Mg4GaSb in R-3m | PET-OMAD-S (machine-learned potential) | second-order elastic constant C44 28.39 GPa | Poisson's ratio (Voigt–Reuss–Hill average) 0.238 | aggregate compressional wave velocity VP 4.921 km s⁻¹ | polycrystalline transverse sound velocity 2.885 km s⁻¹ | Debye temperature derived from elastic moduli 330.6 K
Sc₂PCl₂I, free-standing 2D crystal | DFT (PBEsol) | cell length a 3.699 angstrom | length of lattice vector b 7.214 angstrom | average nearest-neighbor distance 2.573 angstrom | thickness between the outermost atoms 8.670 angstrom | shortest Cl–X distance (X in the first shell) 2.513 angstrom | d_max from Cl to its first coordination shell 2.520 angstrom
orthorhombic TiWAs₂ in Imm2 | DFT (PBEsol) | isotropic shear modulus μ (Hill approximation) 91.73 GPa | Hill Young's modulus EH 234.1 GPa
C54 TiSi2 in Fddd, +2% biaxial strain in the (001) plane | DFT (PBE) | density of states N(E) averaged over approximately EF ± 0.2 eV 0.353 states/eV per atom
cubic NaSbF₆ in Fm3̄m | DFT (PBEsol) | relative permittivity εr (electronic contribution, averaged over directions) 1.752 | directionally averaged long-wavelength refractive index 1.323 | birefringence n∥ − n⊥ relative to the optic axis 0.000 | min. optical phonon freq. at Γ (imag. as negative) 15.84 cm-1
rhombohedral Ge₅Si₉ in R3m, (101̄0)-plane biaxial strain: +1.5% | DFT (PBE) | cell length c 68.43 angstrom | crystallographic density Dx 3.317 g cm⁻³ | average nearest-neighbor distance 2.406 angstrom | shortest Si–X distance (X in the first shell) 2.383 angstrom | d_max from Si to its first coordination shell 2.459 angstrom | strain perpendicular to the (101̄0) plane -0.674 %
tetragonal HgCd₂SeTe₂ in I4̄m2 | PBEsol+D3(BJ) | bulk modulus 52 GPa
trigonal ordered Hg₀.₅Zn₀.₅Te in P3m1, with the lattice vectors of CdZnTe₂ | DFT-LDA (remark: without LO-TO splitting) | highest optical phonon frequency at Γ 182 cm-1
tetragonal NaScTe₂ in I4/mcm | DFT-LDA | calculated lowest direct bandgap 0.739 eV
trigonal ordered Mg₀.₂₅Cd₀.₂₅Zn₀.₅S in P3m1 | AM05 (remark: doubtful: it includes the strain energy of another functional's geometry) | formation energy per atom -0.83 eV per atom
cubic Ba₂CuWO₆ in Fm3̄m, applied [110]–[001] shear of +2.4% | DFT-LDA | density of states N(E) averaged over approximately EF ± 0.2 eV 0.393 states/eV per atom | maximum spin magnetic moment on a single atom 0.000 Bohr magnetons
rock-salt VC | DFT (PBE) | volume 9.0 Å3/atom; vs measured: volume = 9.14 Å³/atom (diffraction)
tetragonal AgAlTe₂ in P4/mmm, at a pressure of 1 GPa | PET-OMat-S (machine-learned potential) | volume 24.4 Å3/atom; vs measured: AgAlTe2 (I-42d) at ambient pressure: volume = 29.31 Å³/atom (diffraction)
HAlO2 in Pa-3 | HSE06@PBE | calculated lowest direct bandgap 7.330 eV
trigonal WSSe in P3̄m1 | GW (G0W0@PBE) (remark: doubtful) | calculated energy gap 1.09 eV; vs measured: WSSe (P3m1): optical gap = 1.89 eV (film, 1 layer, 4 K, reflectance contrast and photoluminescence)
tetragonal CaLaScO₄ in I4mm | DFT (PBE) | crystallographic density Dx 4.774 g cm⁻³ | average nearest-neighbor distance 2.112 angstrom | cell length a 4.033 angstrom | cell length c 12.31 angstrom | mean distance between the scandium site and the 6 closest atoms 2.070 angstrom